Simulation summary

crystal	symmetry	method	volume per atom [A^3/atom]	lab value
NaCu4Cd8	I4/mmm	r2SCAN+rVV10	18.0	-
Ru2VSi	Fm-3m	r2SCAN	12.8	-
pre-perovskite lead(II) titanate	-	r2SCAN+U	14.8	volume 14.65 Å³/atom (293 K, diffraction)
Cs2CaF4	I4/mmm, no. 139	r2SCAN	21.4	-